Simulation summary

With DFT (r2SCAN), we obtain for Ba₂LaRuO₆ (#12) a largest spin magnetic moment in an atom-centered sphere of 1.61 μB. Experimentally, it has an ordered moment of 1.96 μB (for Ru, give or take 0.1, by neutron diffraction). With DFT (r2SCAN), we obtain for YMgAl2 (P4/mmm) an yttrium 4d occupation number per atom of 2.7, an occupied Y 4d band center relative to the Fermi level of -1.83 eV, an aluminum 3p occupation number per atom of 2.4 and an occupied Al 3p band center relative to the Fermi level of -2.34 eV. Calculations on the 237Np Mössbauer spectrum of Rb₂Sc₂NpS₆ (#12) with r2SCAN+rVV10 yield a δ(Np) relative to NpAl₂ of -5 mm/s. Calculations on Ba₃GeP₄ (#62) with r2SCAN+rVV10 yield a formation energy from the elements of -1.01 eV atom⁻¹. Calculations on YPSe₂S₂ (#2) with r2SCAN+rVV10 yield a mean Bader basin volume V_Bader of Y of 15.0 Å³, a mean Bader basin volume V_Bader of P of 12.5 Å³, a mean Bader basin volume V_Bader of Se of 33.6 Å³ and a mean Bader basin volume V_Bader of S of 28.9 Å³. With DFT (r2SCAN), we obtain for La₈RhIr₃Au₃ (#166) an average Bader charge of La of 1.38 e, an average Bader charge of Rh of -1.66 e, an average Bader charge of Ir of -1.88 e and an average Bader charge of Au of -1.26 e. With DFT (r2SCAN), we obtain for NaMoO3(IO3) (P21) a ΔE(VB1–VB2) of 0.23 eV. Calculations on C10H6O2N2F6 (P-1) with r2SCAN+rVV10 yield a magnitude of the N quadrupole coupling constant of 3.11 MHz and a maximum nitrogen nuclear quadrupole resonance (NQR) frequency of 2.67 MHz. Calculations on CO2 (Pa-3) with r2SCAN+rVV10 yield a bandgap pressure coefficient α_P of 104 meV/GPa, a calculated derivative of the band gap with respect to ln V of -1.32 eV, a calculated rate of change of the minimum vertical gap with the natural logarithm of volume of -1.32 eV and a bulk modulus under hydrostatic loading of 12.7 GPa. As measured, it has a bulk modulus of 8 GPa (from measured speeds of sound). Calculations on AuInP₂ (#12) with DFT (r2SCAN) yield an elastic stiffness constant C11 of 235 GPa, an elastic stiffness constant C12 of 23.2 GPa, an elastic stiffness constant C13 of 36.9 GPa, an elastic stiffness constant C22 of 140 GPa, an elastic stiffness constant C23 of 38.7 GPa and an elastic stiffness constant C33 of 75.3 GPa. Calculations on CaAsSe3 (P1) with hybrid DFT (HSE06) yield a calculated smallest direct band-gap energy E_g,dir of 1.82 eV and a calculated band gap with SOC of 1.62 eV. With DFT (r2SCAN), we obtain for Ac₂Mn₂S₅ (#12) a net magnetic moment μ of 0.00 μB/atom. Calculations on Bi₄V₂O₁₁ (#8) with DFT (r2SCAN) yield an electron effective mass m_n* (density of states) of 3.3 m_e, a N_c at room temperature of 1.5e+20 per cm³, an energy of the next conduction band above the lowest one of 0.01 eV, a hole mass of 2.8 m_e, a DOS effective mass m*_DOS (holes) of 3.6 m_e and an effective density of states at the valence band edge at room temperature of 1.7e+20 per cm³. Calculations on P₂Se (#8) with r2SCAN+rVV10 yield a hull distance of 76 meV/atom, an energy of cohesion of 3.24 eV atom⁻¹ and a mass density of 3.12 g/cm^3. Calculations on LaCr₄N₄ (#87) with DFT (r2SCAN) yield a zz component of the La electric-field-gradient tensor in its principal axis system of 6.81 ×10²¹ V/m², an asymmetry parameter of the electric field gradient at La of 0.00, a magnitude of the La quadrupole coupling constant of 33.9 MHz, a maximum lanthanum nuclear quadrupole resonance (NQR) frequency of 7.27 MHz, a zz component of the Cr electric-field-gradient tensor in its principal axis system of -3.12 ×10²¹ V/m² and an asymmetry parameter of the electric field gradient at Cr of 0.20. With DFT (r2SCAN), we obtain for Nb₃WMo₄ (#123) an unscreened intraband plasma energy of 7.89 eV, a lowest plasmon excitation energy of 11.02 eV, a plasmonic FOM (−Re ε/Im ε) at 633 nm of 0.15, a solar energy absorption of an opaque layer of 33 %, a luminous transmittance of a 10 nm thick film of 19 % and a spectral width of the indefinite-permittivity range of 0.00 eV. Calculations on La2PBr2 (P-3m1) with r2SCAN+rVV10 yield a reflectance at 450 nm of 22 %, a reflectance at 550 nm of 13 %, a reflectance at 633 nm of 18 % and a reflectance at 650 nm of 18 %. Calculations on SrAg₂Au (#63) with DFT (r2SCAN) yield a total DOS at the Fermi energy calculated with SOC of 0.31 per eV per atom. With DFT (r2SCAN), we obtain for Ca3Al2Sn4 (C2/m) (remark: metallic, and in good metals electrons carry most of the heat) a Pugh's ductility index (B/G) of 2.05, a P-wave velocity V_P of 4.06 km/s, a transverse elastic wave velocity v_t of 2.20 km/s, an average elastic wave velocity v_m of 2.46 km/s, a Debye characteristic temperature of 244 K and a minimum lattice thermal conductivity κ_min of 0.52 W/m·K. With r2SCAN+U shifted to the HSE06 gap, we obtain for Ni2P2O7 (C2/m) a lowest photon energy with direct absorption coefficient α_dir ≥ 1 μm⁻¹ of 5.47 eV, a calculated onset–gap separation (E_onset − E_gap) of 0.19 eV, a lowest photon energy with direct absorption coefficient α_dir ≥ 10 μm⁻¹ of 5.80 eV, an α at 589 nm (direct transitions only) of 0.00 per μm and an ideal solar cell efficiency for a 0.5 μm thick absorber with direct absorption only of 0.0 %. With DFT (r2SCAN), we obtain for LaMgPd₂Zn₂ (#164) a spectral width of the indefinite-permittivity range of 0.00 eV and an average interband ε₂ between 800 and 2500 nm of 40. With r2SCAN+U+rVV10, we obtain for Cs2Mn3I8 (C2/m) a hull distance of 70 meV/atom, a mass density of 4.28 g/cm^3 and a SOC-corrected formation energy of -1.077 eV atom⁻¹. With DFT (r2SCAN), we obtain for TaCo₂Ni (#119) a Co–Ni nearest-neighbor distance of 2.58 Å and a Ta–Co nearest-neighbor distance of 2.58 Å. With DFT (r2SCAN), we obtain for Ag₂Au₃F₆ (#167) a spectral width of the indefinite-permittivity range of 0.12 eV and an average interband ε₂ between 800 and 2500 nm of 1.8.